First-principles data

Task: estimate the MACE-MPA-0 (machine-learned potential) result for tetragonal Ru-Co-In-Al compound RuCoInAl (P4mm, tetragonal).
Answer: bulk modulus 143 GPa

Task: estimate the DFT (PBE) result for orthorhombic CsGeClI2 (Pmmm, orthorhombic).
Answer: bulk modulus 18 GPa

Task: estimate the PET-OMat-S (machine-learned potential) result for orthorhombic Mn-Co-Pt compound Mn2Co3Pt3 (Pmm2, orthorhombic).
Answer: bulk modulus 88 GPa

Q: What does r2SCAN+rVV10 give for orthorhombic tin(II) oxide (Pmn2_1, orthorhombic)?
A: The bulk modulus is 22 GPa.
As measured, SnO (P4/nmm) has a bulk modulus of 35 GPa.

Task: estimate the PET-MAD-S 1.6+D3(BJ) (machine-learned potential) result for AlBNSb (P-6m2).
Answer: bulk modulus 66 GPa

Task: estimate the PBE+D3(BJ) result for rhombohedral zinc tin trioxide (R32, rhombohedral).
Answer: bulk modulus 151 GPa

Task: estimate the MACE-MPA-0 (machine-learned potential) result for rhombohedral InGaS3 (indium gallium sulfide) (R-3, rhombohedral).
Answer: bulk modulus 79 GPa

Task: estimate the PBE+D3(BJ) result for trigonal elemental selenium (P3_221, trigonal).
Answer: bulk modulus 28 GPa
As measured, it has a bulk modulus of 9.097 GPa.

Q: What does PBE+D3(BJ) give for wurtzite ZnO (P63mc)?
A: The bulk modulus is 134 GPa.
In experiments on it, the bulk modulus is 142.4 GPa (wurtzite).

Task: estimate the MACE-MPA-0 (machine-learned potential) result for monoclinic Au-In-Sn compound AuInSn (Cm, monoclinic).
Answer: bulk modulus 61 GPa

Q: What does optB88-vdW give for alpha-aluminium trifluoride (on the lattice of GaF3)?
A: The bulk modulus is 23 GPa.
As measured, unstrained AlF3 (R-3c) has a bulk modulus of 53.06 GPa (powder, 295 K, diamond-anvil X-ray diffraction).

Task: estimate the MACE-MPA-0 (machine-learned potential) result for orthorhombic Cd2SnMgO4 (cadmium tin magnesium oxide) (Pmm2, orthorhombic).
Answer: bulk modulus 52 GPa

Task: estimate the MACE-MPA-0 (machine-learned potential) result for hexagonal Na-Mg-Ta compound NaMg14Ta (P-6m2, hexagonal).
Answer: bulk modulus 39 GPa

Q: What does rigid-ion Morse (force field) give for tetragonal Ca2TiSiO6 (P4/mmm, tetragonal)?
A: The bulk modulus is 199 GPa.
When Ca2TiSiO6 (Fm-3m) is measured, the bulk modulus is 188 GPa (ultrasonic interferometry).

Task: estimate the SevenNet-0+D3(BJ) (machine-learned potential) result for tetragonal Ba3HfSn2O9 (barium hafnium tin oxide) (P4/mmm, tetragonal).
Answer: bulk modulus 149 GPa

Q: What does DFT (PBEsol) give for NiAs-type MgTe (P63/mmc)?
A: The bulk modulus is 50 GPa.

Q: What does DFT-LDA give for rhombohedral InBPAs (R3m, rhombohedral)?
A: The bulk modulus is 87 GPa.

Q: What does DFT (PBE) give for L12 MnZn3 (Pm-3m, cubic) (remark: not the ground state)?
A: The bulk modulus is 84 GPa.

Q: What does PET-OMat-S+D3(BJ) (machine-learned potential) give for InAsAlN3 (P21)?
A: The bulk modulus is 127 GPa.

Q: What does DFT-LDA give for Rb4SnS4 (P-43m)?
A: The bulk modulus is 26 GPa.

Q: What does DFT-LDA give for trigonal In2AlP3 (indium aluminum phosphide) (P3m1, trigonal)?
A: The bulk modulus is 76 GPa.

Q: What does DFT (PBEsol) give for hexagonal Ba2Ag2PBi (P-6m2, hexagonal)?
A: The bulk modulus is 47 GPa.

Q: What does MACE-MPA-0 (machine-learned potential) give for orthorhombic scandium orthoborate (Pmmn, orthorhombic)?
A: The bulk modulus is 129 GPa.
As measured, ScBO3 (R-3c) has a bulk modulus of 166 GPa (synchrotron powder XRD in a diamond anvil cell at room temperature).

Q: What does rev-vdW-DF2 give for 3C-carborundum?
A: The bulk modulus is 215 GPa.
In experiments on it, the bulk modulus is 225 GPa (zinc blende (3C, beta), quoted earlier experiment).

Task: estimate the PET-OMat-S (machine-learned potential) result for orthorhombic Ni-Ag-Sn compound Ni3Ag3Sn2 (Pmm2, orthorhombic).
Answer: bulk modulus 103 GPa

Task: estimate the PET-OMat-S (machine-learned potential) result for rhombohedral TiCrCN (R3m, rhombohedral) (remark: not the ground state).
Answer: bulk modulus 217 GPa

Q: What does DFT (PBE) give for orthorhombic indium monoantimonide (Cmcm, orthorhombic)?
A: The bulk modulus is 36 GPa.
In the lab, InSb (F-43m) shows a bulk modulus of 46.6 GPa (300 K, from measured elastic constants).

Q: What does DFT (PBE) give for rock-salt TiC (Fm-3m)?
A: The bulk modulus is 252 GPa.
Measurements on it find a bulk modulus of 240 GPa.

Task: estimate the PET-MAD-S 1.6 (machine-learned potential) result for orthorhombic MgCdHg2Se4 (magnesium cadmium mercury selenide) (Pmm2, orthorhombic).
Answer: bulk modulus 47 GPa

Task: estimate the DFT-LDA result for cubic titanium(III) phosphide (Fm-3m, cubic).
Answer: bulk modulus 153 GPa

Q: What does PET-OMAD-S (machine-learned potential) give for cubic cadmium monosulfide (F-43m, cubic) (on the lattice of CdSe)?
A: The bulk modulus is 33 GPa.
In experiments on unstrained CdS (P63mc), the bulk modulus is 64.3 GPa.

Task: estimate the PET-OMat-S (machine-learned potential) result for tetragonal Ti-Zn compound TiZn2 (I4/mmm, tetragonal).
Answer: bulk modulus 96 GPa